Calculated properties

Q: What does DFT (LDA) give for rock-salt tin selenide (space group Fm-3m)?
A: The longitudinal sound velocity v_l (polycrystalline) is 3.958 km s⁻¹, the polycrystalline transverse sound velocity is 2.194 km s⁻¹ and the Debye temperature Θ_D from the average sound velocity is 247.0 K.
As measured, SnSe (Pnma) has a transverse speed of sound of 1250 m/s (ultrasonic pulse echo) and a Debye temperature of 189 K (polycrystal, calorimetric, T^3 term of the low-temperature heat capacity). As measured, SnSe (α, Pnma) has a longitudinal speed of sound of 2.717 km/s.

Task: estimate the DFT-PBE result for MnFe2CoNi8 (space group P4/mmm) (-4.5% uniaxial strain along [001]).
Answer: volume per atom 11.1 Å³/atom